When KYSO (P2/m) is calculated with DFT (PBEsol) (remark: doubtful: the cell and its end members may not have kept one structure), the energy relative to the composition-weighted average of KYS2 and KYO2 in their R-3m forms is 143.9 meV/atom. We ran DFT-LDA on ordered Cd0.75Zn0.25S (Pmm2, #25) and found that its atomic volume is 22.8 Å³ per atom. When CoNiTi2O6 (R3, #146) is calculated with optB88-vdW+U (remark: not the ground state; doubtful: it includes the strain energy of another functional's geometry), the energy relative to the composition-weighted average of NiTiO3 and CoTiO3 in their R-3 forms is 1.464 meV/atom. We ran WC on the (0001) surface of Ru2Ir (P-3m1) (19.7 Å film) and found that its calculated band gap E_g is 0.00 eV. We ran PBE+D3(BJ) on ordered Cd0.5Zn0.5Te(11-20) (R3m, #160) (9.0 Å film) and found that its calculated band gap E_g is 1.78 eV. When corundum-type indium oxide(0001) (4.9 Å film) is calculated with HSE06@PBE, the calculated band gap E_g is 2.60 eV. When bulk In2O3 (corundum (α), R-3c) is measured, the optical gap is 3.7 eV. When the point defect Ni_Ru (next to 1 Pt and 11 Ru) in Ru5Pt (Pmmn, #59) (5% Ni) is calculated with optB88-vdW, the DOS near E_F (about ±0.4 eV) is 1.021 states/eV per atom. We ran HSE06@PBE on the (11-20) surface of ferroelectric LiTaO3 (R3c) (5.1 Å film) and found that its valence band maximum below the vacuum level is 7.51 eV. When the point defect Ag_Zn in ordered Mg0.75Zn0.25O (Cmmm, #65) (1 in 4) is calculated with DFT (PBEsol), the substitution energy E_sub is 3.77 eV. We ran DFT-LDA on the point defect v_W^0 (site 1 of 2) in ordered W0.75Mo0.25S2 (Imm2, #44) (24-atom cell) (remark: doubtful: the moment doesn't fit the electron count, so bands are partly filled on this k-mesh) and found that its calculated ε(lowest unoccupied) − ε(highest occupied) is 0.000 eV. When the point defect Ag_Cd in ordered Cd0.5Hg0.5Br2 (P-4m2, #115) (under +2% of biaxial strain in the (001) plane, 1 in 4) is calculated with DFT (PBE) (remark: doubtful: it includes the strain energy of another functional's geometry), the substitution energy E_sub is 2.50 eV. When LiAuO (I4/mmm, #139) is calculated with PBE+D3(BJ)+SOC, the calculated minimum vertical band gap is 1.209 eV. When InGa2Al3As5P (Cm, #8) is calculated with DFT (PBEsol), the mass per unit volume is 4.433 g/cm^3, the mean NN distance is 2.431 angstrom, the lattice constant a is 6.986 angstrom, the lattice constant b is 12.09 angstrom, the c-axis lattice parameter is 6.966 angstrom and the cell angle beta (conventional cell) is 109.4 deg. When the point defect S_N (next to 3 Ta and 3 V) in TaNbVN3 (P3m1, #156) (1 in 12) is calculated with LAK (remark: doubtful: it includes the strain energy of another functional's geometry), the substitution energy E_sub is 2.16 eV. We ran revTPSS on the point defect Al_i^0 in aluminum arsenide (I-4m2, #119) (under -1% of biaxial strain in the (001) plane, 32-atom cell, Al-rich) (remark: doubtful: it includes the strain energy of another functional's geometry) and found that its energy of formation is 3.52 eV. When ordered Hf0.5Ti0.5O2 (Pmc2_1, #26) is calculated with revTPSS, the calculated maximum gap around the Fermi energy is 2.901 eV and the calculated ε(lowest unoccupied) − ε(highest occupied) is 2.901 eV. When Hf0.5Ti0.5O2 (orthorhombic, Pbcn) is measured, the optical gap is 3.42 eV (film, as deposited, indirect allowed transition, XPS Hf:Ti 0.48:0.52, optical absorption). When a sheet of Sn3S2Se4 (R3) (2 layers) is calculated with r2SCAN+D3(BJ), the cleavage energy is 0.30 J/m2. We ran SCAN on a sheet of PbSiCTe (remark: doubtful) and found that its valence band maximum below the vacuum level is 4.36 eV. When a sheet of palladium selenite (P2_1/m, #11) (2 layers) is calculated with rev-vdW-DF2, the mean NN distance is 1.805 angstrom, the thickness between the outermost atoms is 10.22 angstrom and the mean interlayer distance is 6.149 angstrom. When CsGaS2-mC16(001) (C2/c, #15) (11.1 Å film) is calculated with PBE+D3(BJ) (remark: doubtful: it includes the strain energy of another functional's geometry), the γ_surf is 0.48 J/m2. We ran PET-OMat-S (machine-learned potential) on Ni8Ag2Cu2SnSb3 (I4/mmm, #139) and found that its K_0 is 135 GPa. When ordered HfSn0.25Ge0.25Si0.5O4 (P-4m2, #115) is calculated with MACE-MPA-0 (machine-learned potential), the transverse acoustic velocity v_T in polycrystalline form is 3.216 km/s and the elastic Debye temperature θ_D is 471.1 K. When tin diselenide (Fd-3m, #227) is calculated with PET-MAD-S 1.6 (machine-learned potential), the atomic volume is 27.0 Å³ per atom. Measurements on SnSe2 (P-3m1) find a volume of 25.74 Å³/atom (diffraction). We ran r2SCAN+rVV10 on HfMoSe3Te (P3m1) and found that its DOS near E_F (about ±0.4 eV) is 0.317 states/eV per atom.